{"compound": "AlRbSi", "space_group": "P6₃/mmc", "method": "M05-2X", "calculated minimum direct band gap [eV]": 2.713}
{"compound": "SnCdCu₂Se₃Te", "space_group": "Cm", "system": "-1.5% biaxial strain in the (010) plane", "method": "LDA", "energy difference ΔE with respect to the unstrained lattice [meV atom⁻¹]": 3.660, "mean in-plane normal stress in the tension-positive convention [GPa]": -1.551}
{"compound": "AlGaB₂N₄", "space_group": "Cm", "system": "-0.8% biaxial strain in the (100) plane", "method": "r2SCAN", "unit cell dimension a [Å]": 10.49, "lattice parameter b [Å]": 2.820, "lattice parameter c [Å]": 4.967, "density [g/cc]": 4.410, "average nearest-neighbor distance ⟨dNN⟩ [Å]": 1.662, "shortest N–neighbor distance in the first coordination shell [Å]": 1.525}
{"compound": "HgZnCd₂Te₄", "space_group": "Pm", "method": "PBEsol", "electron effective mass [m₀]": 0.04}
{"compound": "bismuth sulphide (Bi₂S₃)", "space_group": "C2/c", "experiment": "Bi2S3 (orthorhombic, Pnma): density = 6.78 g/cm³ (298 K)", "method": "rVV10", "density [g/cc]": 5.986, "average nearest-neighbor distance ⟨dNN⟩ [Å]": 2.823, "unit cell dimension a [Å]": 12.54, "lattice parameter b [Å]": 7.181, "lattice parameter c [Å]": 7.579, "angle between the a and c axes of the conventional cell [deg]": 123.3}
{"compound": "YAlO3", "space_group": "Imma", "experiment": "YAlO3 (P63/mmc): volume = 12.34 Å³/atom (diffraction)", "method": "HSE06", "mean atomic volume [A^3/atom]": 10.1}
{"compound": "ZnCdSi₂As₄", "space_group": "I4̄", "system": "-1% biaxial strain in the (100) plane", "method": "r2SCAN", "energy difference ΔE with respect to the unstrained lattice [meV atom⁻¹]": 1.626, "mean in-plane normal stress in the tension-positive convention [GPa]": -1.162}
{"compound": "MgSbSe₂Br", "space_group": "C2/m", "method": "PBEsol", "mean atomic volume [A^3/atom]": 25.4}
{"compound": "Mo₂NbC₂N", "space_group": "Amm2", "method": "HSE06", "frequency of the lowest Γ-point optical mode (negative values denote imaginary frequencies) [1/cm]": 261.2}
{"compound": "CdLiAgO₂", "space_group": "C2/m", "method": "MGGAC", "calculated Eg [eV]": 0.42}
{"compound": "Ru₂CaSrSi₂", "space_group": "P4mm", "method": "rev-vdW-DF2", "density of states N(E) averaged over approximately EF ± 0.4 eV [states/eV per atom]": 0.449}
{"compound": "SnAu₂", "space_group": "I4/mmm", "method": "AM05", "mean atomic volume [A^3/atom]": 19.2}
{"compound": "ZnBeGe₂N₄", "space_group": "I4̄", "method": "PET-MAD-S 1.6+D3(BJ) (machine-learned potential)", "bulk modulus B0 [GPa]": 194}
{"compound": "Mo₅Ta", "space_group": "P2/m", "system": "+2% uniaxial strain along [100]", "method": "LDA (VWN)", "density of states N(E) averaged over approximately EF ± 0.2 eV [states/eV per atom]": 0.522}
{"compound": "germanium ditelluride (GeTe₂)", "space_group": "I4/mmm", "method": "MACE-MPA-0 (machine-learned potential)", "remark": "doubtful: it includes the strain energy of another functional's geometry", "enthalpy of formation [eV atom⁻¹]": -0.04}
{"compound": "Al₂AgCuS₂Se₂", "space_group": "P1", "method": "r2SCAN", "enthalpy of formation [eV atom⁻¹]": -0.84}